α-zirconium(10-10) slab [P6_3/mmc], slab thickness = 8.3 Å by RPBE (remark: doubtful: it includes the strain energy of another functional's geometry) → surface energy σ 1.7 J/m²; vs measured: Zr (α (hcp), P63/mmc): mean surface energy = 1.9 J/m²
rutile germanium oxide [P4_2/mnm] by rigid-ion Morse (force field) → cell volume per atom 9 Å³ per atom; vs measured: volume = 9.22 Å³/atom (diffraction)
GeSi3 [Pm], neutral Si vacancy (site 1 of 9), 24-atom cell by DFT-r2SCAN → average outward breathing displacement of the defect's nearest neighbours -0.032 Å, maximum displacement of a host atom from its unrelaxed position 0.325 Å
Al2PAs(11-20) slab [R3m], slab thickness = 7.9 Å by DFT-PBEsol → E_vac − E_VBM 5.6 eV
stannic sulfide (SnS2) [I-42d], (110) slab, slab thickness = 9.7 Å by DFT-PBEsol → surface energy σ 0.6 J/m²
FeGa(110) slab [Pm-3m], slab thickness = 10.2 Å by DFT (LDA) (remark: doubtful: it includes the strain energy of another functional's geometry) → surface energy σ 2.1 J/m²
zirconium disulphide (ZrS2) [P2_1/c] by DFT-PBE (remark: doubtful: it includes the strain energy of another functional's geometry) → E_f -1.5 eV/atom; vs measured: ZrS2 (P-3m1): formation enthalpy = -135.3 kcal/mol (298 K)
CoC2N2S2 [C2/m], atomically thin sheet, 1-layer slab by rVV10 → CBM depth below vacuum 4.9 eV
PtAgCu3 [R3m], (11-20) surface, 5.5 Å film by DFT-PBE → electron work function 4.5 eV
TiNiSi2(100) slab [Pmn2_1], slab thickness = 7.6 Å by DFT (LDA) → surface energy σ 1.8 J/m²
Pt3Se4S2 [R3] by DFT (LDA) (remark: doubtful) → DOS near EF (about ±0.2 eV) 0.185 states/eV per atom
In2AlP2As [P3m1], Al_As⁰, 24-atom simulation cell by DFT (LDA) → calculated energy gap between occupied and unoccupied states 0.000 eV
CaMg2Sb2 [P-3m1], (0001) surface, 14.9 Å film by DFT-r2SCAN (remark: doubtful: it includes the strain energy of another functional's geometry) → surface energy σ 0.6 J/m²
Co6MoSi6(10-11) slab [P6/mmm], slab thickness = 7.3 Å by DFT-PBE → electron work function 4.9 eV
Bi3Sb [Cm], (010) surface, 6.8 Å film by DFT-PBE → mean nearest-neighbour distance 2.945 Å, slab thickness d between the centres of the outermost atoms 4.617 Å, min. internuclear distance 2.856 Å
L10 AuCu(110) slab [P4/mmm], slab thickness = 12.0 Å by DFT-r2SCAN → DOS near EF (about ±0.2 eV) 0.320 states/eV per atom
silver monoiodide (AgI) [Fm-3m] by SevenNet-0 (machine-learned potential) → maximum zone-centre vibrational frequency of the computational cell 76.76 1/cm
CoNiSi2 [Pmm2] by PET-OMat-S (machine-learned potential) → E_f -0.5 eV/atom
Sb3GaSe4Te2 [Cm], atomically thin sheet, thickness of 2 layers by rev-vdW-DF2 → calculated band gap Eg 0.0 eV
GeTiO3, Bi_Ge in a sheet, site fraction 1/6 by DFT-PBEsol → a-axis lattice constant 5.007 Å, thickness excluding van der Waals radii 4.250 Å, average distance from the impurity site to the 3 nearest atoms 2.085 Å, relative change in area per atom 0.774 %
ZrTi2GeO8 [Pm], V_O⁰ (site 7 of 8), 24-atom supercell, referenced to the pure elements by DFT-r2SCAN → defect formation enthalpy ΔHf 6.2 eV
HfZrO4 [P21/m], (010) surface, 5.4 Å film by PBE0@PBE → calculated band gap Eg 5.8 eV
Pb2BiSbS6 [C2/m] by DFT-PBE → density ρ 5.870 g/cc, mean nearest-neighbour distance 2.648 Å, a-axis lattice constant 12.12 Å, unit cell dimension b 7.171 Å, unit-cell edge length c 7.293 Å, β angle of the conventional unit cell 123.2 degrees
HfSiC2 [P63mc], Sb substituting for Si, under +0.8% of biaxial strain in the (0001) plane (on the ordered crystal's own axes), 1 in 8 by DFT-PBEsol → ΔE_sub 2.4 eV